Computed values

Q: What does HSE give for Mo₅Nb₃ in #123 (at the lattice parameters of Ta₅Nb₃)?
A: The DOS near EF (about ±0.2 eV) is 0.459 states/eV per atom.

Q: What does r²SCAN give for PdAuAgSn in #119?
A: The crystal density is 12.38 g/cm³, the average distance from each atom to its closest neighbor is 2.857 angstrom, the length of lattice vector a is 4.459 angstrom, the lattice constant c is 7.148 angstrom and the ⟨d⟩ from the Sn site to its 12 NNs is 2.956 angstrom.

Task: estimate the rMS-RPBEl result for CaRuAs in P-6m2.
Answer: DOS near EF (about ±0.2 eV) 0.890 states/eV per atom

Task: estimate the HSE result for Zr₂Zn₃Ga in #25.
Answer: θD^el 439.2 K

Q: What does HSE give for SrThBr₆ in #148 (at the lattice parameters of SrThCl₆)?
A: The calculated E_gap is 5.4 eV.

Q: What does HSE give for SnGe₂SiO₈ in #71?
A: The calculated E_gap is 4.0 eV.

Q: What does GGA-PBEsol give for InNbO₄ in #30 (+2.4% biaxial (001) strain at constant perpendicular cell length)?
A: The lowest optical-branch frequency at the BZ center (negative for an imaginary mode) is 113.3 cm⁻¹, the mean electronic dielectric constant ε∞ is 5.430 and the mean long-wavelength refractive index is 2.330.

Task: estimate the GGA-PBEsol result for YIn2AlN4 in I-4 (remark: without LO-TO splitting).
Answer: highest phonon wavenumber at q = 0 (without LO–TO splitting) 632 cm⁻¹

Experimentally, unstrained CdSe (sphalerite, F-43m) has a band gap of 1.7 eV (300 K, direct).
Q: What does GLLB-SC give for zinc-blende CdSe in #216 (under biaxial strain of +2% in the (110) plane)?
A: The calculated smallest direct gap is 1.169 eV.

Q: What does GGA-PBEsol give for BaCa₂O₃ in #71?
A: The calculated E_gap is 2.3 eV.

Q: What does AM05+SOC give for CsCl-type AuMg?
A: The calculated E_gap is 0.0 eV.

Q: What does N12 give for K₃La₃S₃TeSe₂ in #8 (remark: doubtful)?
A: The electron band mass is 2.58 m_0.

Task: estimate the PET-OMat-S+D3(BJ) (machine-learned potential) result for In3Al2As3P2 in R3m.
Answer: G_Hill 30.93 GPa, Hill Young's modulus EH 79.98 GPa, single-crystal elastic constant C11 110.5 GPa, single-crystal elastic constant C12 42.50 GPa, single-crystal elastic constant C13 37.35 GPa and single-crystal elastic constant C33 125.1 GPa

Task: estimate the GGA-PBEsol result for CaLaPdAg in Amm2 (remark: without LO-TO splitting).
Answer: highest phonon wavenumber at q = 0 (without LO–TO splitting) 182 cm⁻¹

As measured, unstrained La2CuO4 (Cmce) has a highest zone-centre phonon of 684 cm⁻¹ (10 K, infrared reflectance with Kramers-Kronig analysis).
Task: estimate the HISS result for T′-La₂CuO₄ (+3% biaxial (110) strain at constant perpendicular cell length) (remark: without LO-TO splitting).
Answer: highest phonon wavenumber at q = 0 (without LO–TO splitting) 496 cm⁻¹

Q: What does DD-r²SCANH give for BiSbO4 in Cmc21?
A: The calculated smallest direct gap is 5.037 eV.

Q: What does LDA+SOC give for Hf2RuCu in P4/mmm?
A: The DOS near EF (about ±0.2 eV) is 0.710 states/eV per atom and the avg. Fermi velocity vF is 3.400 10⁵ m/s.

Q: What does PET-MAD-S 1.6+D3(BJ) (machine-learned potential) give for NaK₂Rb₂F₅ in #12?
A: The G_Hill is 16.99 GPa, the Hill Young's modulus EH is 43.74 GPa, the νH is 0.288, the longitudinal wave speed cL in a polycrystal is 4.152 km s⁻¹, the aggregate shear-wave velocity VS is 2.267 km s⁻¹ and the θD^el is 284.9 K.

When VSi2 (P6422) is measured, the volume is 12.82 Å³/atom (diffraction).
Q: What does AM05 give for VSi₂ in #70?
A: The V/N is 12 A^3/atom.

Q: What does SevenNet-l3i5+D3(BJ) (machine-learned potential) give for ordered Ba₀.₂₅Ca₀.₇₅O in #123?
A: The lowest optical-branch frequency at the BZ center (negative for an imaginary mode) is -170.3 cm⁻¹.

Q: What does r²SCAN give for Sc2RuZn2 in I4/mmm?
A: The length of lattice vector a is 3.248 angstrom, the lattice constant c is 16.01 angstrom, the crystal density is 6.327 g/cm³ and the average distance from each atom to its closest neighbor is 2.698 angstrom.

Task: estimate the PET-MAD-S 1.6 (machine-learned potential) result for Na2AcYS4 in P2/m (at 4.5 GPa) (remark: without LO-TO splitting).
Answer: highest phonon wavenumber at q = 0 (without LO–TO splitting) 316 cm⁻¹

Q: What does SevenNet-l3i5 (machine-learned potential) give for Ir₂Ni₄In₂BC in #139 (remark: without LO-TO splitting)?
A: The highest phonon wavenumber at q = 0 (without LO–TO splitting) is 684 cm⁻¹.

Q: What does LAK give for Ti₂Ru₂NiCuAl₂ in #115?
A: The DOS near EF (about ±0.2 eV) is 0.697 states/eV per atom.